formula & symmetry & case & measured & functional & remark & result \\
\hline
FeNiB2 & Pmn21 & (100) surface, 9.2 Å film & - & PET-OMat-S (machine-learned potential) & - & surface energy γ 2.78 J m⁻² \\
CoAuCuIn & F-43m & Al-on-Au substitution, dopant: Al, 12.5% & - & PBE & - & average DOS within approximately ±0.4 eV of the Fermi level 0.720 states/eV per atom \\
hafnium(IV) oxide & Pbca & P-on-O substitution (4-fold site), 1 in every 32 substituted & - & r²SCAN & - & total spin moment ms of the cell 1 μB; maximum site-projected spin moment 0.339 μB \\
2H-zinc monosulfide & - & - & a = 3.819, c = 6.247 Å (wurtzite), density 4.09 g/cm³ (wurtzite 2H, X-ray density) & PBE & - & unit cell dimension a 3.846 Å; lattice constant c 6.307 Å; theoretical density 4.006 g/cm^3; mean nearest-neighbour (NN) spacing 2.357 Å; average nearest-neighbor distance around Zn (CN = 4) 2.358 Å \\
SnSiO4(010) surface & Cmmm & film thickness 12.8 Å & - & SCAN & doubtful: it includes the strain energy of another functional's geometry & surface energy γ 1.45 J m⁻² \\
NbMo3Se8 & Pmm2 & Te-on-Se substitution (site 3 of 4), 1 in every 16 substituted & - & PBE & doubtful: it includes the strain energy of another functional's geometry & ΔE_sub 0.60 eV \\
dipotassium fluorophosphate & Pnma & neutral vacant K site (8-fold site), 28-atom host supercell & - & AM05 & doubtful: the moment doesn't fit the electron count, so bands are partly filled on this k-mesh & total spin moment ms of the cell 0.667 μB; maximum site-projected spin moment 0.148 μB \\
Sn3SiGe4 & P-43m & - & - & r²SCAN & - & aggregate shear-wave velocity VS 2.791 km s⁻¹; θD from elastic constants 307.7 K \\
WSiGe(010) surface & Pmmn & film thickness 16.0 Å & - & PBE & doubtful: it includes the strain energy of another functional's geometry & surface energy γ 1.90 J m⁻² \\
B2 SrCd & - & neutral vacant Sr site, 32-atom host supercell & - & PBEsol & - & average nearest-neighbor outward relaxation at the defect site -0.018 Å; maximum host-atom displacement 0.059 Å \\
HfZr3CN3 & Amm2 & - & - & PET-MAD-S 1.6 (machine-learned potential) & - & Voigt–Reuss–Hill shear modulus 149.7 GPa; Young's modulus (Voigt–Reuss–Hill average) 364.8 GPa; highest Γ-point phonon frequency of the simulation cell 580.2 1/cm; ΔE_mix vs. Cmmm HfZr3N4 and Cmmm HfZr3C4 -49.37 meV atom⁻¹ \\
NaSi & C2/c & Ge substituting for Si (site 1 of 2), 1 in 16 & - & HSE06@PBE & doubtful & computed maximum gap around the Fermi energy 1.658 eV \\
zinc-blende InSb & F-43m & neutral In vacancy, 32-atom cell & - & PBE & - & average nearest-neighbor outward relaxation at the defect site -0.463 Å; maximum host-atom displacement 0.463 Å \\
SnGeSi6O16 & C2 & - & - & PBEsol & - & effective mass of electrons 0.86 mₑ \\
wurtzite cadmium(II) selenide & - & Bi-on-Se substitution, 1 in every 18 substituted & - & revPBE+D3(BJ) & - & total spin moment ms of the cell 0.995 μB; maximum site-projected spin moment 0.452 μB \\
V2CoNiSi2 & P-4m2 & neutral Si-on-Ni antisite, 24-atom cell & - & PBE & - & average DOS within approximately ±0.4 eV of the Fermi level 0.765 states/eV per atom; near-EF spin polarization 1.15 %; total spin moment ms of the cell 2.441 μB; maximum site-projected spin moment 0.463 μB \\
WRuO4(010) surface & Cmmm & film thickness 6.8 Å & - & PBEsol & - & surface energy γ 1.24 J m⁻² \\
HfNbN2 & P-6m2 & Ta substituting for Nb, 25% Ta & - & r2SCAN+rVV10 & - & average DOS within approximately ±0.4 eV of the Fermi level 0.352 states/eV per atom \\
WSSe & P3m1 & sheet, 1 layer & - & PBE & doubtful: it includes the strain energy of another functional's geometry & heat of formation -0.69 eV per atom \\
Ge4Si3C(010) surface & Cm & film thickness 9.4 Å & - & PBEsol & - & surface energy γ 0.85 J m⁻² \\
MgZn2O3 & Cmc2_1 & - & - & PBE & - & effective mass of electrons 0.24 mₑ \\
Ga2TeSe & P-6m2 & - & - & PBE+D3(BJ) & - & mean atomic volume 27.3 Å³ per atom \\
C54 TiGe2 & Fddd & (001) surface, 4.4 Å film & - & PBEsol & - & mean nearest-neighbour (NN) spacing 2.574 Å; extent of the slab's atomic coordinates along the surface normal 2.352 Å; minimum distance between any two atoms 2.574 Å \\
Pt2Co2Ga3Al3 & Pm & - & - & LDA & - & mean atomic volume 14.2 Å³ per atom \\
InGaSSe & R3m & - & - & PET-OMAD-S+D3(BJ) (machine-learned potential) & - & lowest optical phonon frequency at Γ (imaginary shown as negative) 40.85 1/cm \\
Mn2PtNi9 & Cmmm & - & - & SCAN & doubtful: it includes the strain energy of another functional's geometry & heat of formation -0.17 eV per atom \\
Mg6ZnO7 & R-3m & N-on-O substitution (site 3 of 4), dopant: N, 14.3% & - & PBE+D3(BJ) & doubtful: the moment doesn't fit the electron count, so bands are partly filled on this k-mesh & computed maximum gap around the Fermi energy 1.153 eV; computed HOMO-LUMO gap 0.000 eV \\
LiGaAsI & R3m & Cd-on-Li substitution, dopant: Cd, 25% & - & PBE+D4 & - & computed maximum gap around the Fermi energy 0.442 eV; computed HOMO-LUMO gap 0.000 eV \\
Hf2ZrSnO8 & Immm & - & - & LDA & doubtful: it includes the strain energy of another functional's geometry & heat of formation -3.35 eV per atom \\
SnS & Pnma & (110) surface, 5.6 Å film & SnS (Pnma): electron affinity 3.65 eV (single crystal, 300 K, XPS and IPES) & PBEsol & - & electron affinity (EA) 4.33 eV \\
MgZnO2(11-20) surface & R-3m & film thickness 9.0 Å & MgZnO2 (alloy, P63mc): band gap 4.5 eV (film) & PBE0@PBE & - & computed lowest direct bandgap 3.624 eV \\
Sb4Se3SI4 & Pm & - & - & PBE+D3 & - & mean atomic volume 33.1 Å³ per atom \\